Calculated properties

1. SnZnF6 (space group Pm), +2% biaxial strain in the (100) plane, other dimensions held: PBE+D3(BJ) energy relative to the unstrained cell 3.459 meV/atom, mean in-plane stress, positive in tension 1.962 GPa
2. PdTeSe (space group P21/c), -0.8% uniaxial strain along [001]: DFT-PBE longest distance from Te to its first shell of neighbours 2.827 Å, mean transverse strain 0.465 %
3. Be3CdTe4 (space group Cm): DFT-PBEsol electron effective mass 0.43 electron masses
4. Ru4MoNb3 (space group Pmmm), at 5 GPa: DFT-r2SCAN volume 15.3 Å³ per atom
5. BiSbS3 (space group C2/m): PBE+D3(BJ) mean distance from the S site to its first shell of neighbours 2.765 Å
6. Sn2Ni2Cu3Ag (space group Pmm2), +1.5% uniaxial strain along [100], other dimensions held: DFT-PBEsol density of states within about 0.2 eV of the Fermi level 0.460 states/eV per atom, energy relative to the unstrained cell 1.727 meV/atom, uniaxial stress, positive in tension 2.784 GPa
7. RuScGe (space group P-62m), -2.4% biaxial strain in the (0001) plane: DFT-r2SCAN volume 15.8 Å³ per atom
8. ordered Ta0.5Nb0.5N (space group Pmm2): PET-MAD-S 1.6 (machine-learned potential) formation energy -1.36 eV per atom
9. ScGe2SbSe5, ultrathin sheet, -3% biaxial strain in its plane: DFT-HSE06 computed band gap 0.63 eV
10. CuScS2 (space group P3m1), -0.8% uniaxial strain along [0001]: PBEsol0 computed band gap 2.51 eV; vs experiment: unstrained CuScS2 (P3m1): band gap 2.05 eV (powder, diffuse reflection spectroscopy)
11. Ba2NaRuO6 (space group Fm-3m): SevenNet-0 (machine-learned potential) volume 14.6 Å³ per atom
12. TaBiPb2O6 (space group I4/m): HSE06@PBE computed smallest direct gap 2.814 eV
13. Hf3S5Se (space group P3m1): DFT-PBE hole mass (harmonic mean over directions) 0.305 m_e
14. NbLiO3 (space group C2/m): DFT-PBE (remark: doubtful: it includes the strain energy of another functional's geometry) formation energy -2.49 eV per atom; vs experiment: NbLiO3 (rhombohedral, R3c): formation enthalpy -1342 kJ/mol (powder, 298 K, oxide melt solution calorimetry with thermochemical cycle)
15. gamma-Si3N4, +1.6% biaxial strain in the (110) plane, other dimensions held: DFT-r2SCAN (remark: doubtful) hole mass (harmonic mean over directions) 0.744 m_e
16. Cr6PGe5 (space group R32): DFT-PBE computed band gap 0.00 eV
17. ordered WGe0.25Si1.75 (space group Pm): DFT-r2SCAN density of states within about 0.4 eV of the Fermi level 0.114 states/eV per atom
18. In2Ga3As5 (space group R3m), +2% biaxial strain in the (0001) plane: PW91 energy relative to the unstrained cell 7.485 meV/atom, mean in-plane stress, positive in tension 2.195 GPa
19. ordered Si0.5Ge2.5N4 (space group Pm), +3% biaxial strain in the (001) plane: HSE06@PBE computed smallest direct gap 3.162 eV
20. ordered In0.125Ga0.625Sc0.25N (space group P-42m), +2% uniaxial strain along [001]: r²SCAN+rVV10 volume 12.6 Å³ per atom
21. Zn2Cd4SSe5 (space group P3m1), -1.5% biaxial strain in the (0001) plane: LAK hole mass (harmonic mean over directions) 0.432 m_e
22. GaAlPSb (space group Pmm2): DFT-PBEsol lowest optical phonon at the zone centre (negative if imaginary) 72.69 cm⁻¹
23. Pd2PtFe9 (space group P4/mmm): EAM (force field) volume 12.4 Å³ per atom
24. ordered W0.25Mo0.75N (space group P3m1), +1.6% biaxial strain in the (0001) plane, other dimensions held: DFT (LDA) density of states within about 0.4 eV of the Fermi level 0.405 states/eV per atom, energy relative to the unstrained cell 13.59 meV/atom, mean in-plane stress, positive in tension 13.53 GPa
25. InGaAs2 (space group P3m1), -0.8% biaxial strain in the (0001) plane: DFT-r2SCAN energy relative to the unstrained cell 1.444 meV/atom, mean in-plane stress, positive in tension -1.149 GPa
26. VMoP2I2 (space group P-6m2), at 0.5 GPa: DFT (LDA) computed band gap 0.00 eV
27. AlGaCoPd (space group P4mm), at 4 GPa: DFT-PBEsol density of states within about 0.2 eV of the Fermi level 0.457 states/eV per atom, mean Fermi velocity 5.205 10⁵ m/s, spin polarisation near the Fermi level 13.41 %, largest spin moment on one atom 0.460 μB
28. calcite-type VBO3 (space group R-3c): PET-OMat-S (machine-learned potential) volume 9.4 Å³ per atom; vs experiment: volume 8.64 Å³/atom (diffraction)
29. ordered In0.75Ga0.25P0.75As0.25 (space group Amm2): DFT-PBEsol lattice constant a 4.117 Å, lattice constant b 8.218 Å, lattice constant c 11.66 Å, density 4.902 g/cm³, mean distance to the nearest neighbour 2.462 Å
30. trigonal Te (space group P3221): SevenNet-l3i5+D3(BJ) (machine-learned potential) (remark: doubtful: it relaxed to a cell whose proportions differ from the given one's by over 8%) volume 31.1 Å³ per atom; vs experiment: volume 33.99 Å³/atom (diffraction)
31. ordered KCl0.5Br0.5 (space group R-3m): AM05 electron effective mass 0.42 electron masses
32. ScLuF6 (space group P2/m): PET-MAD-S 1.6 (machine-learned potential) volume 12.8 Å³ per atom